Task: estimate the Stillinger-Weber (force field) result for tetragonal Cd4ZnSe5 in No. 82 ((001) plane strained biaxially by -2.4%).
Answer: strain energy E_s 9.437 meV atom⁻¹ and average in-plane normal stress (+ tensile, − compressive) -2.406 GPa

Q: What does r²SCAN+rVV10+SOC give for triclinic Pb4Cd2O4BrCl3 in No. 1 (+1.5% (010) biaxial strain, out-of-plane dimension fixed)?
A: The hole effective mass (harmonic mean over directions) is 1.436 m0.

Task: estimate the rev-vdW-DF2 result for Pb3SnS4 in Pmm2 (+1.2% uniaxial strain along [010]).
Answer: lattice parameter along the a axis 4.235 Å, unit-cell parameter b 8.314 Å, lattice parameter c 5.962 Å, theoretical density 6.869 g/cm3, mean nearest-neighbour distance 2.883 Å and shortest bond length from Sn to its first coordination sphere 2.721 Å

Task: estimate the DFT (r2SCAN) result for orthorhombic Ti3HfC4 in No. 65 (-3% (001) biaxial strain, out-of-plane dimension fixed).
Answer: mean nearest-neighbour distance 2.130 Å, shortest bond length from C to its first coordination sphere 2.098 Å and distance from C to its farthest first-shell neighbor 2.214 Å

Q: What does HSEsol give for trigonal CaBePH in No. 156?
A: The calculated VBM–CBM gap is 1.66 eV.

Task: estimate the DFT (r2SCAN) result for monoclinic Ba2CaTaO6 in No. 12 ((001) plane strained biaxially by +0.5%).
Answer: distance from Ta to its farthest first-shell neighbor 1.991 Å and ε_zz (z normal to the (001) plane) -0.462 %

Task: estimate the DFT-PBEsol result for La5P4Sb in C2/m (+1% biaxial strain in the (001) plane, other dimensions held).
Answer: mean nearest-neighbour distance 2.992 Å, shortest bond length from Sb to its first coordination sphere 3.145 Å and distance from Sb to its farthest first-shell neighbor 3.188 Å

Q: What does MVS give for orthorhombic Y2Fe8SiGe in No. 71?
A: The magnetization M is 1.60 μ_B/atom.

Task: estimate the DFT (r2SCAN) result for monoclinic Y6As5S in No. 12.
Answer: ΔE_f -1.95 eV/atom

Task: estimate the DFT-PBEsol result for K6ZnCdH10 in I-42m (+1% biaxial strain in the (001) plane).
Answer: hole effective mass (harmonic mean over directions) 1.817 m0, strain energy E_s 0.212 meV atom⁻¹ and average in-plane normal stress (+ tensile, − compressive) 0.280 GPa

Q: What does DFT (LDA) give for delafossite CuInO2 in R-3m (-1% uniaxial strain along [1-100]) (remark: without LO-TO splitting)?
A: The highest-frequency Γ mode without LO–TO splitting is 676 1/cm.
Measurements on unstrained CuInO2 (3-layer polytype, R-3m) find a highest zone-centre phonon of 678 cm⁻¹ (powder, Raman).

Q: What does DFT (r2SCAN) give for trigonal CsInBiH in No. 156?
A: The median energy of optical excitations is 2.491 eV.

Task: estimate the r²SCAN+rVV10 result for triclinic Se2S in No. 1 ((001) plane strained biaxially by -3.6%).
Answer: mean atomic volume 27.8 A^3/atom

Q: What does hybrid DFT (HSE06) give for cubic Rb2CsYF6 in No. 225?
A: The mean atomic volume is 24.4 A^3/atom.

Q: What does MS-B86bl give for W4Fe5Ge in P4/mmm (remark: doubtful: it includes the strain energy of another functional's geometry)?
A: The ΔE_f is 0.07 eV/atom.

Q: What does r²SCAN+D3(BJ) give for GaAl3P2Sb2 in Amm2?
A: The ΔE_f is -0.37 eV/atom.